Calculated properties

trigonal LiSc$_{7}$B$_{8}$O$_{4}$ (P$\bar{3}$m1), (0001) surface plane | r2SCAN meta-GGA | workfunction: 1.1 eV
monoclinic Sm$_{2}$Au$_{9}$Al$_{3}$ (C2/c) | DFT (PBEsol) | energy to promote an f electron to empty band states (Hubbard-I limit): 5.7 eV
rock-salt RbF (Fm-3m) | r2SCAN meta-GGA | enthalpy of formation: -2.9 eV/atom [expt.: formation enthalpy = -131.8 kcal/mol, or -2.858 eV/atom (298 K)]
CaScTe2 (P-3m1) | r2SCAN meta-GGA | net magnetization: 0.0 Bohr magnetons per atom
rhombohedral LiSbS$_{2}$ (R$\bar{3}$m) | r2SCAN meta-GGA | bulk modulus K: 49 GPa
rutile GeO$_{2}$, temperature: 300, grain: 20 | Boltzmann equation in PBEsol | mean κ$_{L}$ at 300 K (BTE, PBEsol): 41.09 W/m-K | PBEsol Boltzmann-transport lattice thermal conductivity κ$_{l}$ along the lowest-κ direction at 300 K: 33.99 W/m-K | max/min anisotropy ratio of κ$_{lat}$ at 300 K from Boltzmann transport calculations using the PBEsol functional: 1.63 | mean relative phonon linewidth at 300 K (BTE, PBEsol): 0.91 % | relative contribution of phonon coherences to the lattice thermal conductivity at 300 K (BTE, PBEsol): 0.60 % | orientation-averaged lattice thermal conductivity κ$_{lat}$ including grain-boundary scattering (d = 20 nm, T = 300 K, PBEsol-BTE): 13.32 W/m-K [expt.: GeO2 (P42/mnm): thermal conductivity = 52.9 W/(m K) (film, 1100 nm, along c, 300 K, time-domain thermoreflectance)]
orthorhombic ZnSnP$_{2}$ (Pna2$_{1}$), temperature: 300 | r2SCAN meta-GGA | max. principal κ$_{L}$ (300 K, BTE, r2SCAN): 37.79 W/m-K | isotopically pure average lattice thermal conductivity at 300 K (r2SCAN, BTE): 41.33 W/m-K | four-phonon contribution to the total scattering rate of heat-carrying phonons at 300 K (BTE, r2SCAN): 15.2 % | mean free path above which phonons carry half of the heat at 300 K (Boltzmann transport, r²SCAN): 518.9 nm | aa component of the lattice thermal conductivity tensor at 300 K (BTE with r2SCAN force constants): 37.79 W/m-K | κ$_{L}$ along b at 300 K (r2SCAN, phonon BTE): 36.66 W/m-K [expt.: ZnSnP2 (I-42d): thermal conductivity = 4.2 W/(m K) (polycrystal, 300 K, flash thermal diffusivity)]
CaHfO3 (Pnma), temperature: 300, mass of: Ca, mass: 87.6 | Boltzmann equation in PET-MAD, on a structure that the potential relaxed and DFT didn't, with Ca's mass set to 87.6 | MLIP-BTE ⟨κ$_{l}$⟩ at 300 K with one element assigned a different mass: 4.98 W/m-K | largest principal value of the MLIP-BTE lattice thermal conductivity tensor at 300 K after mass substitution on one element: 5.34 W/m-K | smallest eigenvalue of κ$_{lat}$ (MLIP, phonon BTE, T = 300 K, one element's mass altered): 4.48 W/m-K | κ$_{L}$,max/κ$_{L}$,min at 300 K with the mass of one element altered (MLIP, BTE): 1.19 | average κ$_{L}$ at 300 K without isotope scattering (MLIP, BTE, one element's mass altered): 5.00 W/m-K | average fractional linewidth Γ/ω at T = 300 K from the ML-potential phonon BTE with a fictitious mass for one atomic species: 2.42 %